We ran DFT (PBE) on AuScSi(0001) surface (P-6m2) (a different cut) and found that its E_vac − E_F is 2.54 eV. When CaRh₂Si₂ (I4/mmm) is calculated with r²SCAN+rVV10, the total magnetic moment per atom is 0.00 μB/atom. We ran DFT (r2SCAN) on B2 AlOs and found that its ρ is 13.40 g/cm3, its atomization energy per atom is 6.30 eV atom⁻¹ and its Fermi-level density of states is 0.619 per eV per atom. In the lab, it shows a density of 13.288 g/cm³ (X-ray). We ran VASP (PBEsol with hybrid band edges) on GaSe, doped with 10^20.7 cm⁻³ P, grown at 500 °C with anion share 1 and 10^0 bar of hydrogen, annealed at 500 °C and found that its log10 of the hole concentration in cm⁻³ is 19.31, its base-10 logarithm of the compensating charge per cubic centimeter is 16.1 and its dopant chemical potential relative to saturation is 0.464 eV. When O₆SiSr₂Ti (Fm-3m) is calculated with DFT (r2SCAN), the ρ is 5.35 g/cm3, the energy above the convex hull of competing phases is 85 meV per atom and the atomization energy per atom is 6.28 eV atom⁻¹. We ran DFT (r2SCAN) on B2 RhSc (Pm-3m) and found that its mean atomic volume is 16.5 Å³ per atom. As measured, it has a volume of 16.45 Å³/atom (diffraction). When CaAlGeH (R-3m) is calculated with hybrid DFT (HSE06), the theoretical lowest direct bandgap is 1.26 eV. When I₂La₂Te (R-3m) is calculated with r²SCAN+rVV10, the E_exfol is 12.3 meV/Å^2. We ran optB86b-vdW on Br₂CSc₂ (P-3m1) and found that its ρ is 4.39 g/cm3 and its energy above the convex hull of competing phases is -39 meV per atom. When GaP grown in a hydrogen ambient (10^−1 bar, 720 °C, anion share 0.5) with Zn at a doping level of 10^19.3 cm⁻³ and given a post-growth anneal at 550 °C is calculated with VASP (PBEsol with hybrid band edges), the log10 of the hole concentration in cm⁻³ is 18.82, the thermal ionisation energy of the acceptor is 0.0451 eV, the base-10 logarithm of the equilibrium solubility in cm⁻³ is 19.31 and the dopant chemical potential relative to saturation is -0.00195 eV. When MoSe₂ with Nb impurities at 10^17 cm⁻³, grown at 900 °C under conditions corresponding to 0.7 on a scale from anion-poor (0) to anion-rich (1) is calculated with our DFT code (r²SCAN) (remark: an upper limit), the base-10 logarithm of the compensating charge per cubic centimeter is 12. We ran r²SCAN+rVV10 on the (100) surface of rock-salt NbC (Fm-3m) and found that its E_vac − E_F is 3.73 eV. In the lab, NbC (Fm-3m) shows a work function of 3.8 eV.